Calculations on ZrSiO4 [I41/amd] with HSE06 yield a calculated least direct gap of 6.79 eV and a calculated band gap with spin-orbit coupling of 6.49 eV. Measurements on ZrSiO4 (I41/amd) find a band gap of 7.1 eV (estimate from synchrotron-excited luminescence spectra).